- KI (Fm-3m): SCAN unit cell dimension a 7.052 Å [measured: a = 7.052 Å (NaCl structure, x-ray diffraction)]
- cubic boron monophosphide: r2SCAN meta-GGA calculated minimum direct band gap 3.62 eV [measured: BP (F-43m): smallest direct gap 4.25 eV (film, photo- and electroreflectance)]